Computed values

Q: What does MACE-MPA-0 (machine-learned potential) give for YBiAl2O6 in R32?
A: The lowest optical phonon at the zone centre (negative if imaginary) is -95.94 cm⁻¹.

Q: What does PBE+D3(BJ) give for BiSeS in C2/m, no. 12?
A: The lattice constant a is 16.22 Å, the lattice constant b is 4.072 Å, the lattice constant c is 11.37 Å, the density is 7.126 g/cm³, the mean distance to the nearest neighbour is 2.554 Å and the β of the conventional cell is 127.4 °.

Task: estimate the GGA-PBE result for In4SbAs3 in P3m1 (+0.8% biaxial strain in the (0001) plane).
Answer: volume 32 Å³ per atom

In the lab, GaAs (F-43m) shows a shear modulus of 46.6 GPa, a Young's modulus of 120 GPa (zincblende), a C11 of 118.1 GPa (zincblende, single crystal, pure), a C12 of 53.2 GPa (zincblende, single crystal, pure) and a C44 of 59.9 GPa (zincblende, single crystal, 77 K).
Q: What does GGA-PBEsol give for zinc-blende GaAs in F-43m?
A: The shear modulus (Hill average) is 42.47 GPa, the Young's modulus (Hill average) is 105.0 GPa, the elastic constant C11 is 105.5 GPa, the elastic constant C12 is 46.89 GPa and the elastic constant C44 is 54.47 GPa.

Q: What does GGA-PBEsol give for Cd2Cs2Br3F3 in R-3m, no. 166?
A: The elastic Debye temperature is 219.9 K.

Task: estimate the PBE+D3(BJ) result for WPBr in P-6m2, no. 187.
Answer: density of states within about 0.2 eV of the Fermi level 0.826 states/eV per atom

Task: estimate the GGA-PBE result for HfMoO5 in I4mm.
Answer: volume 19 Å³ per atom

Task: estimate the PET-MAD-S 1.6 (machine-learned potential) result for BaTiO3 in Amm2 (+1.2% biaxial strain in the (001) plane).
Answer: energy relative to the unstrained cell 3.700 meV/atom and mean in-plane stress, positive in tension 3.706 GPa

Q: What does PBE+D3(BJ) give for TaVSe4 in P-6m2, no. 187 (-3% biaxial strain in the (0001) plane)?
A: The volume is 19 Å³ per atom.

Q: What does PET-OMAD-S (machine-learned potential) give for TaNb2WP4 in R3m?
A: The bulk modulus is 177 GPa.

Task: estimate the EAM (force field) result for PtAgNiAl in Pmmm (remark: doubtful: it relaxed to a cell whose proportions differ from the given one's by over 8%).
Answer: volume 15 Å³ per atom

In experiments on SrTiO3 (Pm-3m), the volume is 11.91 Å³/atom (diffraction).
Task: estimate the GGA-PBEsol result for SrTiO3 in P4mm.
Answer: volume 12 Å³ per atom

Experiment gives unstrained AgCaP (P-62m) a volume of 19.93 Å³/atom (diffraction).
Task: estimate the PET-OMat-S (machine-learned potential) result for AgCaP in P-62m, no. 189 (+1% uniaxial strain along [0001]).
Answer: volume 20 Å³ per atom

Task: estimate the r²SCAN result for CSi2 in C2/m, no. 12.
Answer: density of states within about 0.4 eV of the Fermi level 0.274 states/eV per atom

Q: What does DFT-LDA give for Ni5Th in P6/mmm, no. 191 (+1.5% biaxial strain in the (0001) plane, other dimensions held)?
A: The net moment is 0.1 μB per atom.

Q: What does r²SCAN give for NiCoRu in I4mm, no. 107 (remark: doubtful: it includes the strain energy of another functional's geometry)?
A: The energy of formation is 0.2 eV per atom.

Q: What does r²SCAN give for Sn6Mn6Zr in P6/mmm, no. 191?
A: The net moment is 1.1 μB per atom.

Task: estimate the HSE result for SnRuSr2O6 in P4/mmm, no. 123 (at 5 GPa).
Answer: largest spin moment on one atom 1.473 μB

Q: What does GGA-PBEsol give for octalithium plumbate in R-3, no. 148 (+1.6% uniaxial strain along [0001], other dimensions held)?
A: The mean electron mass is 0.64 electron masses.

Task: estimate the GGA-PBEsol result for NiPtFe2 in Pmmm, no. 47 (on the lattice of Fe2PtPd).
Answer: net moment 1.7 μB per atom

Task: estimate the GGA-PBE result for ordered W0.5Mo0.5N in Pmma, no. 51 (+3% uniaxial strain along [010]).
Answer: volume 10 Å³ per atom

Q: What does HSE give for VHfSe4 in Cmmm, no. 65 (+3% uniaxial strain along [100], other dimensions held)?
A: The calculated band gap is 0.0 eV.

Q: What does GGA-PBE give for ordered Mg0.5Zn0.5O in R3m, no. 160 (-4.5% biaxial strain in the (0001) plane) (remark: without LO-TO splitting)?
A: The top optical phonon is 568 cm⁻¹.

Q: What does r2SCAN+D3(BJ) give for In2TeP in Imma, no. 74 (at 8 GPa)?
A: The lattice constant a is 6.770 Å, the lattice constant b is 6.932 Å, the lattice constant c is 7.760 Å, the density is 7.081 g/cm³, the mean distance to the nearest neighbour is 2.709 Å and the shortest distance from P to its first shell of neighbours is 2.652 Å.

Q: What does MACE-MPA-0 (machine-learned potential) give for MgHg3S4 in Pm?
A: The lowest optical phonon at the zone centre (negative if imaginary) is 23.11 cm⁻¹.

Q: What does GGA-PBE give for rhombohedral potassium niobate (+1% uniaxial strain along [0001])?
A: The energy relative to the unstrained cell is 0.619 meV/atom and the uniaxial stress, positive in tension is 1.732 GPa.

Task: estimate the GGA-PBE result for MnNbB2 in Amm2, no. 38 (spins alternating (100) planes).
Answer: net moment 0.0 μB per atom

Measurements on unstrained LiF (Fm-3m) find a volume of 8.17 Å³/atom (diffraction).
Task: estimate the MACE-MPA-0 (machine-learned potential) result for lithium fluoride (+1% uniaxial strain along [001]).
Answer: volume 9 Å³ per atom

Task: estimate the GGA-PBEsol result for ordered In0.5Ga0.5P0.5Sb0.5 in Cm, no. 8 (-2.4% uniaxial strain along [001]).
Answer: volume 27 Å³ per atom

Q: What does GGA-PBEsol give for NbMo in R-3m?
A: The calculated band gap is 0.0 eV.

Task: estimate the SevenNet-0 (machine-learned potential) result for SnZrBa2O6 in P4/mmm, no. 123.
Answer: volume 15 Å³ per atom

Task: estimate the PBE0@PBE result for BiInCs2BrCl5 in I4mm, no. 107.
Answer: calculated smallest direct gap 2.559 eV